Simulation summary

Within r2SCAN meta-GGA, stannite GaZn2CuS4 is found to have an a-axis length of 5.358 Å and a cell length c of 10.63 Å. In experiments on it, a = 5.363, c = 10.587 Å (299 K, diffraction).
ReSrBa2O6 (space group R-3) was studied in r2SCAN meta-GGA, where its a-axis length equals 6.119 Å and its cell length c equals 14.52 Å.
Within r²SCAN+D3(BJ), MoS2Cl3 (space group P2_1/c) is found to have an a-axis length of 6.174 Å, a unit-cell parameter b of 7.226 Å and a cell length c of 13.31 Å.
Zn8Ni4Y (space group C2/m) was studied in r2SCAN meta-GGA, where its a-axis length equals 9.797 Å, its unit-cell parameter b equals 8.471 Å and its cell length c equals 4.977 Å.